Formula & Space group & Case & Method & Remark & Volume [Å³ per atom] & observed \\
\hline
wurtz-stannite MgCu2SiS4 & - & - & DFT (r2SCAN) & - & 18.6 & volume = 18.83 Å³/atom (293 K, diffraction) \\
tetragonal Fe1 Ru2 Ti3 & P4/mmm & under 6 GPa & MACE-MPA-0 (machine-learned potential) & - & 13.7 & - \\
cubic Mo15 Ti1 & Pm-3m & - & PET-OMAD-S (machine-learned potential) & - & 15.3 & - \\
cubic Au3 Sn1 & Fm-3m & - & MACE-MPA-0 (machine-learned potential) & - & 19.8 & - \\
trigonal Hg5 S2 Te4 Zn1 & P3m1 & +2% [1-100] uniaxial strain & Stillinger-Weber (force field) & - & 29.8 & - \\
LiIrPb2O6 & R3 & - & vdW-DF3-opt1 & - & 12.3 & - \\
monoclinic C2H8N6NiS2 & P2_1/c & - & r²SCAN+rVV10 & - & 9.7 & volume = 10.35 Å³/atom (293 K, diffraction) \\
monoclinic Cu1 Ga1 Y1 & C2/m & - & DFT (PBEsol) & - & 18.3 & - \\
Ti3NiS6 & R-3 & - & DFT (PBEsol) & - & 16.0 & volume = 16.95 Å³/atom (diffraction) \\
monoclinic Pd1 Pt4 & C2/m & under 8 GPa & DFT (PBEsol) & - & 14.5 & - \\
Nb6AlGaC2 & Amm2 & +3% biaxial strain in the (010) plane & PET-OMat-S (machine-learned potential) & - & 15.6 & - \\
rhombohedral Cd6 Hg1 S7 & R3m & - & Stillinger-Weber (force field) & - & 24.9 & - \\
NbPtSSe3 & P3m1 & - & HSE06+D3(BJ) & - & 19.8 & - \\
o-Ni4B3 & - & under 9 GPa & DFT (r2SCAN) & - & 8.0 & Ni4B3 (Pnma) at ambient pressure: volume = 8.36 Å³/atom (diffraction) \\
monoclinic Cd1 Na6 Sn2 & C2/m & (100)-plane biaxial strain: -2% & DFT (PBEsol) & - & 27.7 & - \\
tetragonal Bi1 Ni1 Pd6 & P4/mmm & - & hybrid DFT (HSE06) & doubtful & 15.8 & - \\
orthorhombic Se1 Ti1 & Pnma & - & DFT (PBEsol) & - & 16.9 & volume = 17.56 Å³/atom (diffraction) \\
tetragonal Li1 Pt2 Zr1 & P4/mmm & - & MACE-MPA-0 (machine-learned potential) & - & 16.5 & - \\
orthorhombic Hg1 Li2 S2 Sn1 Te2 & Fmm2 & - & DFT (r2SCAN) & - & 27.5 & - \\
hexagonal C1 Cu1 N1 S1 & P6_3mc & - & DFT (PBEsol) & - & 16.6 & C1 Cu1 N1 S1 (Pbca): volume = 16.53 Å³/atom (diffraction) \\
monoclinic Pb1 Te2 Zn1 & C2/m & - & DFT (r2SCAN) & - & 32.2 & - \\
orthorhombic Bi1 Fe2 La1 O6 & Pmn2_1 & - & DFT (r2SCAN) & - & 12.2 & - \\
monoclinic S6 Sn2 W1 & C2/m & +1% [010] uniaxial strain & r²SCAN+rVV10 & - & 22.5 & - \\
tetragonal Fe5 Ga1 & P4/mmm & - & MS1 & - & 11.8 & - \\